DFT results

compound & space group & case & theory & remark & result & measured \\
\hline
titanium(IV) oxide & P3$_{1}$21, trigonal & - & HSEsol & - & calculated smallest direct gap 4.912 eV & TiO2 (anatase, I41/amd): smallest direct gap = 3.5 eV \\
4H-carborundum & - & input structure: variant 1 in space group P63mc & EDIP (force field) & - & energy relative to the R3m structure 0.00 meV/atom & - \\
Li$_{2}$BiNbO$_{6}$ & R$\bar{3}$, rhombohedral & +0.5% (0001) biaxial strain & PET-MAD-S 1.6 (machine-learned potential) & - & energy relative to the unstrained cell 0.320 meV/atom; mean in-plane stress, positive in tension 0.908 GPa & - \\
Cd$_{3}$SnTe$_{4}$ & R3m, rhombohedral & lattice parameters set to SnGe$_{3}$Te$_{4}$ values & DFT (PBEsol) & - & lowest optical phonon at the zone centre (negative if imaginary) 29.03 cm⁻¹ & - \\
sphalerite-type cadmium(II) telluride & - & -2% (001) biaxial strain & Stillinger-Weber (force field) & without LO-TO splitting & top optical phonon 208 cm-1 & unstrained CdTe (F-43m): highest zone-centre phonon = 141 cm⁻¹ (Raman scattering) \\
Ba$_{2}$MnVO$_{6}$ & Pmm2, orthorhombic & - & DFT (r2SCAN) & - & volume 12.8 Å³/atom & - \\
YTiO$_{2}$S & P4/mmm, tetragonal & - & DFT (PBE) & - & density 4.552 g/cm³; mean distance to the nearest neighbour 2.201 Å; lattice constant a 3.889 Å; lattice constant c 4.845 Å; mean distance from the Y site to its 12 nearest neighbours 2.987 Å & - \\
ScTaV$_{2}$Re$_{2}$ & Imm2, orthorhombic & - & DFT (PBEsol) & - & energy of formation -0.27 eV/atom & - \\
ZrTiO4 & Cmmm & -1.6% biaxial strain in the (100) plane & DFT (PBE) & without LO-TO splitting & top optical phonon 791 cm-1 & unstrained ZrTiO4 (zirconium titanate, Zr/Ti disordered, Pbcn): highest zone-centre phonon = 790 cm⁻¹ (powder, Raman spectroscopy) \\
Zn$_{2}$HfSnO$_{6}$ & R3, rhombohedral & biaxially strained by +1.6% in the (10$\bar{1}$0) plane, cell otherwise fixed & DFT (PBE) & - & mean distance to the nearest neighbour 1.998 Å; shortest distance from Hf to its first shell of neighbours 2.077 Å; longest distance from Hf to its first shell of neighbours 2.168 Å & - \\
SnGe$_{5}$N$_{8}$ & F$\bar{4}$3m, cubic & - & vdW-DF-cx & doubtful: it includes the strain energy of another functional's geometry & energy of formation -0.19 eV/atom & - \\
LaPd$_{2}$Ge$_{2}$ & I4/mmm, tetragonal & +3% uniaxial strain parallel to [100] & DFT (r2SCAN) & - & calculated band gap 0.00 eV & unstrained LaPd2Ge2 (I4/mmm): band gap = 0 eV (a metal, no gap) \\